DFT results

compound; symmetry; case; measured; functional; remark; result
ordered Mo0.5W0.5Co3; Cmmm, #65; -; -; PET-OMat-S (machine-learned potential); -; compression modulus 221 GPa
LaCuOS; P4/nmm, #129; -; volume 17.00 Å³/atom (diffraction); PBEsol; -; volume per atom 16.2 Å³ per atom
B1 AlN; -; -3% (110) biaxial strain; unstrained AlN (P63mc): volume 10.43 Å³/atom (diffraction); SG4; -; volume per atom 7.8 Å³ per atom
TiSe; P-6m2, #187; -; -; HSE12; -; computed E_gap 0.00 eV
ordered Sc0.5In0.25Al0.25N; Cmmm, #65; biaxially strained by -3% in the (100) plane, cell otherwise fixed; -; r2SCAN; -; "elastic strain energy 36.25 meV/atom; ⟨σ_∥⟩ (tension positive) -18.34 GPa"
NaCaP; P-62m, #189; -; -; HSE06; -; "computed E_g^dir 2.065 eV; direction-averaged hole mass m_h (harmonic mean) 0.469 m_e"
Ca2ZnRu2; C2/m, #12; -; -; HSE06; -; density of states N(E) averaged over approximately E_F ± 0.4 eV 0.283 states/eV per atom
SrCu3Zn2; P6/mmm, #191; -; -; PBEsol; -; "c33 147.5 GPa; c44 41.71 GPa; orientationally averaged unscreened plasma frequency 6.472 eV; free-carrier plasma energy in the ab plane 5.401 eV; unscreened plasma frequency along c 8.204 eV; directionally averaged resistivity–mean free path product 10.53 10⁻¹⁶ Ω m²"
Ti2PdNiZn2In2; P-4m2; on the lattice of Zr2PdNiZn2In2; -; r2SCAN; -; computed E_gap 0.00 eV
CsNa2BN2; I4/mmm, #139; -; -; PBEsol+D3(BJ); without LO-TO splitting; highest-frequency Γ mode without LO–TO splitting 1672 cm⁻¹
Sc6GaN7; I4/mmm, #139; -; -; r2SCAN; -; electron effective mass m* 0.25 m_e
Ta3Ru4Cu; Pmmm, #47; ε = +4.5% along [001], all other strain components zero; -; MACE-MPA-0 (machine-learned potential); without LO-TO splitting; highest-frequency Γ mode without LO–TO splitting 205 cm⁻¹
SrSc2SnO6; R3, #146; P = 4 GPa; -; HSE06; -; computed E_gap 5.00 eV
ordered GaP0.6Sb0.4; I-4m2, #119; -; -; PBEsol; -; volume per atom 23.2 Å³ per atom
pyrochlore Lu2Ti2O7; Fd-3m, #227; ε = +1% along [001], all other strain components zero; -; r2SCAN; -; "mean nearest-neighbour distance 2.013 Å; d_min(Ti–first shell) 1.952 Å; longest center-to-vertex distance in the Ti coordination polyhedron 1.956 Å"
InAl2NAs2; I-4m2, #119; -; -; PBEsol; -; formation energy from the elements -0.35 eV atom⁻¹